DFT results

Q: What does r2SCAN give for Zn$_{2}$SnGeAsSb$_{3}$ in P1, triclinic?
A: The density ρ is 5.566 g cm⁻³, the mean nearest-neighbour (NN) spacing is 2.553 Å, the unit cell dimension a is 6.104 Å, the b-axis lattice constant is 6.115 Å, the length of lattice vector c is 7.452 Å and the average distance from Sn to its 4 nearest neighbors is 2.772 Å.

Task: estimate the r2SCAN result for Pb substituting for Bi in BiNiF6 in R-3 (1 in 4).
Answer: mean distance between the dopant and its 6 nearest neighbours 2.092 Å

Q: What does PBEsol give for a Ge atom occupying a Si lattice site in hafnium nickel silicide Hf$_{6}$NiSi$_{2}$ in P-62m, hexagonal (substituted fraction x = 1/6)?
A: The N(E) within ~0.4 eV of E$_{F}$ is 0.860 states/eV per atom.

Q: What does HISS give for the (010) surface of Ca6S5 in C2/m (6.0 Å film)?
A: The theoretical band-gap energy is 1.38 eV.

Task: estimate the r2SCAN result for Ga substituting for B in Mg2Ir5B2As in P4/mbm (1 in 12).
Answer: unit cell dimension a 9.376 Å, length of lattice vector c 3.018 Å, mean distance between the dopant and its 6 nearest neighbours 2.420 Å and atomic volume change ΔΩ/Ω$_{0}$ 1.629 %

Q: What does r2SCAN+D3(BJ)-ATM give for VWAsP(010) surface in Pmn2$_{1}$, orthorhombic (11.4 Å thick film)?
A: The N(E) within ~0.2 eV of E$_{F}$ is 0.513 states/eV per atom.

Task: estimate the WC result for Al$_{3}$As$_{2}$Sb(10-10) surface in P6$_{3}$mc, hexagonal (3.6 Å thick film).
Answer: ionization energy 5.14 eV

Q: What does SevenNet-l3i5 (machine-learned potential) give for a Ca atom occupying a Zr lattice site in rock-salt ZrC (substituted fraction x = 1/16)?
A: The substitution energy E$_{sub}$ is 3.72 eV.

In experiments on NbN (hexagonal epsilon-NbN, P63/mmc), the shear modulus is 200.5 GPa (ceramic, 300 K, ultrasonic interferometry). In experiments on NbN (hexagonal), the Young's modulus is 480 GPa.
Task: estimate the SevenNet-0 (machine-learned potential) result for WC-type NbN in P-6m2.
Answer: G$_{H}$ 152.4 GPa, Young's modulus (Voigt–Reuss–Hill average) 393.9 GPa, C$_{11}$ 472.8 GPa, C$_{12}$ 210.8 GPa, C$_{13}$ 196.2 GPa and C$_{33}$ 742.8 GPa

Q: What does PBEsol give for the (100) surface of strontium iridium silicide SrIrSi in P4/nmm, tetragonal (12.2 Å thick film)?
A: The work function is 3.17 eV.

Q: What does r2SCAN give for a Ga atom occupying a Pb lattice site (site 5 of 5) in Pb$_{5}$Sn$_{2}$Se$_{2}$Te$_{5}$ in Cm, monoclinic (substituted fraction x = 1/15)?
A: The unit cell dimension a is 7.756 Å, the b-axis lattice constant is 4.485 Å, the length of lattice vector c is 25.98 Å, the mean distance between the dopant and its 6 nearest neighbours is 3.138 Å and the atomic volume change ΔΩ/Ω$_{0}$ is -1.351 %.

Q: What does OFR2 give for a neutral vacancy on the W sublattice (site 3 of 3) in W$_{3}$MoSe$_{7}$Te in Pm, monoclinic (24 atoms per supercell, pure elements as reference) (remark: doubtful: it includes the strain energy of another functional's geometry)?
A: The formation energy E$_{f}$ is 4.42 eV.

Q: What does r2SCAN give for intermetallic Mg$_{3}$Zn$_{2}$Sn(110) surface in P4/mmm, tetragonal (9.4 Å thick film)?
A: The mean nearest-neighbour (NN) spacing is 2.851 Å, the slab thickness between the outermost nuclei is 7.984 Å and the shortest interatomic distance is 2.764 Å.

Task: estimate the HSE06 result for a Hg atom occupying a Zn lattice site (12-fold site) in barium zinc silicide BaZn$_{6}$Si$_{2}$ in P4/mmm, tetragonal (substituted fraction x = 1/24).
Answer: substitution energy E$_{sub}$ -0.11 eV

Task: estimate the r2SCAN result for ScAlO3 perovskite in Pnma.
Answer: theoretical maximum bandgap in the neighbourhood of the Fermi energy 5.190 eV and theoretical HOMO-LUMO gap 5.190 eV

Q: What does HSE12s give for N substituting for O (site 2 of 2) in a sheet of MoO2Cl2 (12.5% N)?
A: The theoretical maximum bandgap in the neighbourhood of the Fermi energy is 1.816 eV, the theoretical HOMO-LUMO gap is 1.461 eV, the net spin magnetization integrated over the cell is 1 μ_B and the largest on-site spin moment is 0.430 μ_B.

Q: What does rMS-RPBEl give for a neutral vacancy on the Te sublattice (site 2 of 3) in ZrTaSeTe$_{3}$ in P3m1, trigonal (supercell of 24 atoms)?
A: The N(E) within ~0.4 eV of E$_{F}$ is 0.581 states/eV per atom.

Task: estimate the PBEsol result for Sc$_{2}$SbTe(110) surface in P4/mmm, tetragonal (14.5 Å thick film).
Answer: work function 3.67 eV

Q: What does r2SCAN give for a sheet of In2Si2Te5S?
A: The electron effective mass m* is 0.37 m_0.

Task: estimate the SevenNet-l3i5 (machine-learned potential) result for a neutral vacancy on the Mg sublattice (next to 12 Mg) in intermetallic Mg$_{14}$NbGa in P-6m2, hexagonal (32 atoms per supercell, pure elements as reference).
Answer: formation energy E$_{f}$ 0.37 eV

Task: estimate the r2SCAN result for the (11-20) surface of Co1 Ni1 Pt1 Si3 in R3m, #160 (thickness t = 3.7 Å) (remark: doubtful: the cells may differ in a second way, such as a distortion that only some of them made, so their differences needn't come from the stated change).
Answer: N(E) within ~0.2 eV of E$_{F}$ 0.654 states/eV per atom

Task: estimate the HSE06+BSE result for AgSbO$_{2}$ in P2$_{1}$/m, monoclinic.
Answer: binding energy of the first direct exciton 0.319 eV

Q: What does SevenNet-0 (machine-learned potential) give for a neutral vacancy on the Hf sublattice (site 4 of 4) in Hf$_{4}$PtSe$_{6}$Te$_{4}$ in P3m1, trigonal (45 atoms per supercell, pure elements as reference) (remark: doubtful: it includes the strain energy of another functional's geometry)?
A: The formation energy E$_{f}$ is 3.72 eV.

Task: estimate the MS-B86bl result for a Mn atom occupying a Mo lattice site in intermetallic MoAl$_{5}$ in P6$_{3}$22, hexagonal (substituted fraction x = 1/6) (remark: doubtful: it includes the strain energy of another functional's geometry).
Answer: substitution energy E$_{sub}$ 1.11 eV